formula & space group & system & functional & remark & result & experiment \\
\hline
MgB2C2 & I4/mcm & - & r2SCAN & - & electron band mass 0.30 m_e & - \\
Sn3N4 & Pnma & on the lattice of Zr3N4 & r²SCAN+SOC & - & calculated E$_{g}$ (direct) 0.728 eV & unstrained Sn3N4 (Fd-3m): band gap 1.6 eV (powder, soft X-ray absorption and emission spectroscopy) \\
YRhAuCd & Pmmm & - & optB88-vdW & - & DOS within ~0.2 eV of E$_{F}$ 0.562 states/eV per atom; Fermi-surface average of v$_{F}$ 5.451 10⁵ m/s & - \\
anhydrous magnesium sulfate & Cmcm & at 5 GPa & r2SCAN & - & cell length a 5.138 Å; lattice constant b 7.708 Å; lattice constant c 6.232 Å; mass per unit volume 3.240 g/cm^3; average nearest-neighbour interatomic distance 1.551 Å; shortest S nearest-neighbour distance 1.446 Å & MgSO4 (Cmcm): a = 5.169, b = 7.868, c = 6.467 Å (4.2 K, neutron powder diffraction, on the paper's own axes); MgSO4 (orthorhombic, Cmcm) at ambient pressure: density 2.96 g/cm³ \\
YScC & P2/m & +2.4% uniaxial deformation along [010] & PBEsol & - & minimum optical phonon frequency ω$_{min}$ at the Γ point (imaginary modes negative) 127.9 cm^-1 & - \\
Pd2Ag3 & R-3m & - & PBEsol & without LO-TO splitting & highest optical phonon frequency at Γ 202 cm^-1 & - \\
Li2HgSiSe2Te2 & Fmm2 & +3.6% shear strain between [010] and [100] & r2SCAN & without LO-TO splitting & highest optical phonon frequency at Γ 403 cm^-1 & - \\
HfScCu & P4/mmm & - & LDA & - & ΔH$_{f}$ -0.10 eV/atom & - \\
Ca3Hf2ZrO9 & Cmmm & - & PBEsol & - & ΔH$_{f}$ -3.24 eV/atom & - \\
AgAlS2 & R-3m & - & r²SCAN+D3(BJ)-ATM & - & minimum optical phonon frequency ω$_{min}$ at the Γ point (imaginary modes negative) 65.92 cm^-1; mean high-frequency relative permittivity 6.422; polarization-averaged long-wavelength refractive index 2.534; birefringence n$_{∥}$ − n$_{⊥}$ relative to the optic axis 0.243 & AgAlS2 (chalcopyrite, I-42d): refractive index 2.3 \\
YPdAs & P$\bar{6}$m2 & - & r2SCAN & - & DOS within ~0.2 eV of E$_{F}$ 0.349 states/eV per atom; Fermi-surface average of v$_{F}$ 4.897 10⁵ m/s; Drude ħω_p (rms average over x, y and z) 3.675 eV; ab-plane unscreened plasma frequency 3.628 eV; Drude plasma frequency for light polarized along c 3.768 eV; ρ$_{0λ}$ averaged over transport directions 21.74 10⁻¹⁶ Ω m² & - \\
AuS$_{2}$Br & C222$_{1}$ & - & PET-OMat-S+D3(BJ) (machine-learned potential) & - & G$_{Hill}$ 8.22 GPa; aggregate Young's modulus Y (VRH) 21.40 GPa; Poisson's ratio (Voigt–Reuss–Hill average) 0.302 & - \\